Calculated properties

Crystal & Space group & Case & Method & Remark & Result & experiment \\
\hline
Ga$_3$AlO$_6$ & R3 & (0001) in-plane biaxial strain of -0.8% & r2SCAN+D4 & - & m$_h$* (harmonic average over directions) 1.409 mₑ; E$_{strained}$ − E$_{unstrained}$ 1.881 meV atom⁻¹; average in-plane stress (tensile positive) -4.229 GPa & - \\
cubic perovskite KMgF$_3$ & Pm$\bar{3}$m & (110) in-plane biaxial strain of -1% & MS2 & - & calculated smallest direct gap 7.862 eV & - \\
WMoN$_2$ & P$\bar{6}$m2 & - & PET-MAD-S 1.6 (machine-learned potential) & - & cell volume per atom 10.0 Å³/atom & - \\
LiInCl$_2$ & P4/mmm & - & DFT (PBEsol) & - & m$_h$* (harmonic average over directions) 0.781 mₑ & - \\
ThRh$_3$ & Pm$\bar{3}$m & - & DFT (r2SCAN) & - & min. optical phonon freq. at Γ (imag. as negative) 108.2 cm-1 & - \\
YHfCu$_2$Si$_4$ & P4mm & - & DFT (LDA) & - & electronic DOS in a window of about ±0.2 eV centered on the Fermi energy 0.431 states/eV per atom & - \\
TaNbC2 & P-6 & - & DFT (PBEsol) & - & ΔH$_f$ -0.13 eV/atom & - \\
TiIr$_3$O$_8$ & P2/m & under uniaxial strain of +1% in the [001] direction & DFT (LDA) & - & maximum distance from Ti to its first-shell neighbors 1.971 Å; average lateral strain -0.442 % & - \\
La$_3$Sc$_2$InN$_6$ & P3m1 & - & DFT (PBE) & - & mass per unit volume 6.405 g/cc; mean distance to the closest neighbouring atom 2.414 Å; unit-cell parameter a 3.514 Å; unit-cell parameter c 17.11 Å; mean bond length between the La site and its 6 nearest neighbours 2.576 Å & - \\
fluorite-type Al$_2$Cu & - & - & DFT (PBEsol) & - & mass per unit volume 4.147 g/cc; mean distance to the closest neighbouring atom 2.481 Å; unit-cell parameter a 5.731 Å; smallest separation between any copper atom and another atom 2.481 Å & Al2Cu (C16, I4/mcm): density = 4.357 g/cm³ \\
AlVGe2 & R3m & - & DFT (LDA) & - & ⟨v$_F$⟩ 2.249 10⁵ m/s & - \\
KLiO$_8$Br$_2$ & R$\bar{3}$m & under an applied pressure of 5 GPa & PBE0@PBE & - & calculated band gap 5.80 eV & - \\
Sr$_2$TiRuO$_6$ & P4/mmm & under an applied pressure of 2 GPa & SCAN & doubtful & electronic DOS in a window of about ±0.2 eV centered on the Fermi energy 0.330 states/eV per atom; near-E$_F$ spin polarization 16.42 %; largest local magnetic moment (spin contribution) 0.317 μB & - \\
B19 TiPd & Pmma & +1.5% uniaxial strain along [010] & DFT (PBE) & - & cell volume per atom 15.8 Å³/atom & unstrained TiPd (Pm-3m): volume = 16.08 Å³/atom (diffraction) \\
Au3NiSn4 & P2/m & - & DFT (PBE) & - & electronic DOS in a window of about ±0.2 eV centered on the Fermi energy 0.392 states/eV per atom & - \\
Si4C & Cm & - & PET-OMAD-S (machine-learned potential) & - & cell volume per atom 15.7 Å³/atom & - \\
IrCo$_3$Si$_4$ & Pm & - & DFT (LDA) & - & cell volume per atom 11.8 Å³/atom & - \\
Hf2SnSiO8 & Imm2 & - & DFT (PBEsol) & doubtful: it includes the strain energy of another functional's geometry & ΔH$_f$ -2.81 eV/atom & - \\
beta-Zn$_2$V$_2$O$_7$ & - & (010) in-plane biaxial strain of +3% & AM05+U & - & m$_e$* 1.30 mₑ & - \\
HfZrTiSiO$_8$ & P2 & - & hybrid DFT (HSE06) & - & calculated smallest direct gap 4.269 eV & - \\
InGaO$_3$ & C2/m & - & DFT (PBEsol) & - & unit-cell parameter a 11.23 Å; lattice parameter b 3.151 Å; unit-cell parameter c 6.758 Å; mass per unit volume 6.668 g/cc; mean distance to the closest neighbouring atom 1.972 Å; conventional unit cell angle β 104.3 degrees & - \\
Ru$_4$Co$_3$ & R$\bar{3}$m & - & DFT (r2SCAN) & - & calculated band gap 0.00 eV & - \\
1T-VTe$_2$ & P$\bar{3}$m1 & - & DFT (LDA) & - & cell volume per atom 22.8 Å³/atom & VTe2 (C2/m): volume = 24.47 Å³/atom (diffraction) \\
AuCuSn$_8$ & C222 & under uniaxial strain of +1.6% in the [010] direction & SevenNet-0 (machine-learned potential) & - & cell volume per atom 25.6 Å³/atom & - \\